We ran WC on NbMoPt<sub>6</sub> (P-6m2) and found that its electronic density of states near the Fermi level (within about 0.2 eV) is 0.589 states/eV per atom.
When β-silicon nitride (relaxed from P63/m) is calculated with PET-OMat-S+D3(BJ) (machine-learned potential), the volume is 10 Å³ per atom. Experiment gives it a volume of 10.39 Å³/atom (200 K, diffraction).
When potassium cobalt fluoride (P4/mmm) (pressurized to 1.5 GPa) is calculated with r2SCAN, the a-axis lattice constant is 3.998 Å, the c is 4.038 Å, the density is 3.989 g/cm^3 and the ⟨d<sub>NN</sub>⟩ is 2.169 Å. Experiment gives KCoF3 (perovskite, Pm-3m) at ambient pressure a density of 3.82 g/cm³.
We ran LDA on Al3InN4 (I4/mmm) and found that its harmonic average of the effective mass of holes over crystal directions is 0.474 mₑ.
We ran PBEsol+U on cubic perovskite KNiF3 (Pm-3m) (+2.4% uniaxial strain along [110], other dimensions held) and found that its net magnetic moment μ is 0.0 μB/atom.
When LiLa<sub>2</sub>RuO<sub>6</sub> (P2<sub>1</sub>/c) (biaxial ε<sub>∥</sub> = -2.25%, (010) plane) is calculated with PBE, the volume is 12 Å³ per atom. Experiment gives unstrained LiLa2RuO6 (P21/c) a volume of 12.20 Å³/atom (diffraction).
We ran PBEsol on MnFeNi<sub>2</sub>P<sub>2</sub> (Pmn2<sub>1</sub>) (biaxial ε<sub>∥</sub> = -1%, (001) plane) and found that its electronic density of states near the Fermi level (within about 0.4 eV) is 0.674 states/eV per atom, its spin polarization P close to the Fermi level is -46.59 %, its maximum atom-resolved spin moment is 1.760 μ_B, its E<sub>strain</sub> is 2.346 meV/atom and its mean in-plane normal stress in the tension-positive convention is -3.413 GPa.
We ran PBEsol on GaAl<sub>2</sub>As<sub>3</sub> (I-4m2) (uniaxial strain ε = +2% along [001]) and found that its average Poisson strain is -0.635 %.